Simulation summary

r²SCAN run on K₂HgCoF₆ in C2/m finished: volume per atom = 15 A^3/atom
r2SCAN+rVV10 run on W₂MoO₂Br₁₁ in P1̄ finished: volumetric mass density = 5.08 g/cc, energy relative to competing phases = 16 meV atom⁻¹, atomisation energy per atom = 3.72 eV per atom
GGA-PBE run on MgMoO₄ in F4̄3m finished: volume per atom = 27 A^3/atom; vs experiment: MgMoO4 (C2/m): volume = 13.23 Å³/atom (293 K, diffraction)
r²SCAN run on Ca₅Si₂N₆ in C2/m finished: net magnetic moment μ = 0.0 μ_B/atom
r²SCAN run on Na₃LaBr₆ in R3 finished: net magnetic moment μ = 0.0 μ_B/atom
GGA-PBEsol run on Mn₉Be₅Si₁₃ in I4mm finished: volume per atom = 10 A^3/atom
HSE run on RbYW₂O₈ in C2/c finished: E_f = -2.6 eV per atom
LDA run on ZrCoAs in F4̄3m finished: net magnetic moment μ = 0.0 μ_B/atom
HSE run on Y₇ScO₁₂ in Pa3̄ finished: calculated energy band gap = 5.4 eV
HSE run on KLiSi₂O₅ in P2₁ finished: calculated direct band gap = 6.80 eV
HSE run on Hf₃ZrO₈ in P1 finished: net magnetic moment μ = 0.0 μ_B/atom
r2SCANh run on Mg₃CrS₄ in I4/mcm finished: volume per atom = 17 A^3/atom